HfTiSe₂Te₂ (P3m1, No. 156), Nb_Ti center, substitution level 1/4 | r2SCAN+D3(BJ) | lattice constant a 3.744 Å | lattice constant c 12.92 Å | mean distance from the doped site to its 6 nearest neighbours 2.714 Å | change in volume per atom -0.294 %
BeHgZnTe₃(010) (Cm, No. 8), 8.5 Å thick layer | PW91 | ionization potential 5.23 eV
CaMg3F8 (Immm) | DFT-PBE | static dielectric constant 6.6
MnCoB₄(110) (Pmm2, No. 25), 9.4 Å thick layer | PET-OMat-S (machine-learned potential) | surface energy 2.09 J/m2
rock salt AgCl(110), 9.6 Å thick layer | HSE06@PBE | ionization potential 6.59 eV [lab value: AgCl (Fm-3m): ionisation energy = 6 eV (photoemission threshold)]
Si2CGe (P63mc), (10-10) surface, 11.8 Å film | PBE+D3(BJ) | density of states within about 0.2 eV of the Fermi level 0.264 states/eV per atom
PtSeTe (P3̄m1, No. 164) | DFT-PBE | density of states within about 0.4 eV of the Fermi level 0.387 states/eV per atom
Cs₂SnBrI₅ (I4mm, No. 107), neutral Va_Sn center, 36-atom supercell, referenced to the pure elements | PET-OMat-S (machine-learned potential) | formation energy 3.01 eV
CdHg₃Te₄ (P4̄3m, No. 215), neutral Va_Te center, 32-atom supercell, referenced to the pure elements | PET-OMat-S+D3(BJ) (machine-learned potential) | formation energy 1.84 eV
AuBeSb (Cmc2₁, No. 36), neutral Au_Sb center, 24-atom supercell, referenced to the pure elements | MS2 (remark: doubtful: it includes the strain energy of another functional's geometry) | formation energy 0.72 eV
TiNi2Al (Fm-3m), (110) surface, 8.3 Å film | DFT-PBEsol (remark: doubtful: it includes the strain energy of another functional's geometry) | surface energy 2.05 J/m2
Ti2CrN3 (Immm), (001) surface, 17.5 Å film | DFT-PBEsol | surface energy 2.79 J/m2
millerite (NiS) (R3m, No. 160), (112̄0) surface, 18.8 Å thick layer | DFT-PBEsol | calculated band gap 0.00 eV [lab value: bulk NiS (hexagonal NiAs-type, low-temperature phase, P63/mmc): band gap = 0.15 eV (single crystal, optical reflectivity)]
MgZn₃O₄ (Pm3̄m, No. 221) | PBE+U (remark: doubtful: it includes the strain energy of another functional's geometry) | energy of mixing from ZnO and MgO in the Fm-3m structure -3.646 meV/atom
GaAlNP (Pmm2, No. 25), neutral Ga_P center, 32 atoms/cell | DFT-PBEsol | mean outward shift of the defect site's first shell of neighbours 0.137 Å | largest shift of a host atom 0.336 Å
KCaCO₃F (P6̄m2, No. 187) | HSE06@PBE | calculated band gap 6.10 eV
Pt₂AgZn (P4/mmm, No. 123), Mg_Ag center, substitution level 1/8 | DFT-PBE | density of states within about 0.4 eV of the Fermi level 0.344 states/eV per atom
ScInGaN3 (P3m1), neutral In-on-Ga antisite, 24-atom cell, from the pure elements | DFT-PBE | formation energy 0.79 eV
SnSi₄C₅ (R3m, No. 160), Sb_Si center (site 2 of 4), substitution level 1/12 | DFT-PBEsol (remark: doubtful) | net spin moment of the cell 0.312 μB | largest spin moment on one atom 0.034 μB
RuCo₂PtAl₄ (Cmmm, No. 65), neutral Co_Pt center, -1.5% biaxial strain in the (001) plane ({100} in the parent tetragonal cell), 32-atom supercell | TPSS | density of states within about 0.4 eV of the Fermi level 0.350 states/eV per atom
In₂CTe(112̄0) (R3m, No. 160), 4.0 Å thick layer | DFT-PBE | surface energy 0.37 J/m2
TaCo₃, (0001) film, about 10 Å thick, with aluminum in place of the outermost cobalt | DFT-PBEsol | density of states within about 0.2 eV of the Fermi level 0.804 states/eV per atom | spin polarisation near the Fermi level -8.45 % | largest spin moment on one atom 0.162 μB
Sb₂SeTe₂ (R3̄m, No. 166), sheet, number of layers: 3 | SevenNet-0+D3(BJ) (machine-learned potential) | cleavage energy 0.47 J/m2
L12 LaPb₃ (Pm3̄m, No. 221) | DFT-r2SCAN | density of states within about 0.4 eV of the Fermi level 0.548 states/eV per atom | shear modulus (Hill average) 23.29 GPa | Young's modulus (Hill average) 60.84 GPa | elastic constant C11 74.36 GPa | elastic constant C12 41.43 GPa | elastic constant C44 29.37 GPa
FeVTe4 (P-6m2), neutral Te vacancy (next to 3 V), 24-atom cell, from the pure elements | rev-vdW-DF2 | formation energy 1.63 eV
Fe3C2 (I4/mmm) | DFT-PBE | magnetic moment 0.85 μB/atom
hexagonal La₂O₃, Gd_La center, substitution level 1/12 | MACE-MPA-0 (machine-learned potential) | substitution energy 0.12 eV
RuAsP (Pmn21) | MACE-MPA-0 (machine-learned potential) (remark: without LO-TO splitting) | highest zone-center phonon 363 cm-1
hexagonal Rb₃Sb, Sn_Sb center, substitution level 1/6 | DFT-PBEsol | substitution energy 1.47 eV
LiBiF₆ (R3̄, No. 148), Hf_Bi center, substitution level 1/4 | DFT (LDA) (remark: doubtful: it includes the strain energy of another functional's geometry) | substitution energy -6.12 eV
LiMgN, (101) film, about 12 Å thick, with Cu for the outermost Li | DFT-PBEsol | calculated smallest direct gap 1.178 eV
RuNiSi₄(101) (P4/mmm, No. 123), 6.4 Å thick layer | DFT-PBE | work function 5.07 eV